1. strontium indium selenide SrIn2Se4 [Cccm]: r2SCAN+rVV10 and r2SCAN mean longitudinal polar phonon 24 meV
2. Na3POS3 [Cmc21]: r²SCAN volume 20.2 Å³ per atom [experiment: volume = 20.36 Å³/atom (diffraction)]
3. ErPtSb [F-43m]: HSE undoped Seebeck coefficient with scattering by density of states (600 K) -445 μV/K, undoped Seebeck coefficient with scattering by density of states (900 K) -143 μV/K
4. PtP2 [Pnnm]: r²SCAN rms displacement along one axis at 298 K (Pt) 0.049 Å, rms displacement along one axis at 298 K (P) 0.057 Å
5. trirutile LiFe2F6 [P4_2nm]: r2SCAN+U volume 11.2 Å³ per atom [experiment: volume = 11.34 Å³/atom (diffraction)]
6. nickel cobalt iron fluoride NiCoFeF6 [P4_2nm]: r2SCAN+U rms displacement along one axis at 298 K (Ni) 0.077 Å, rms displacement along one axis at 298 K (Co) 0.079 Å, rms displacement along one axis at 298 K (Fe) 0.080 Å, rms displacement along one axis at 298 K (F) 0.105 Å
7. Na3VO3S [R3c]: r²SCAN vibrational free energy (50 K) 55 meV/atom, vibrational free energy (100 K) 52 meV/atom, vibrational free energy (200 K) 39 meV/atom, vibrational free energy (298 K) 17 meV/atom, vibrational free energy (600 K) -89 meV/atom, vibrational free energy (1000 K) -286 meV/atom
8. La3Mn2Sb3O14 [R-3m]: r2SCAN+U formation energy -2.60 eV per atom